Calculated properties

Crystal	Space group	Case	Functional	Remark	Largest local spin magnetic moment μ_spin [μ_B]	expt.
Cs2Co3O4	C2/c	-	r2SCAN	-	2.550	-
LiCoF4	P21/c	under uniaxial strain of -3% in the [100] direction	PBE0	not the ground state	3.168	LiCoF4 (P21/c): ordered moment 3.62 μB (for Co, at 2 K, by neutron diffraction, on a powder)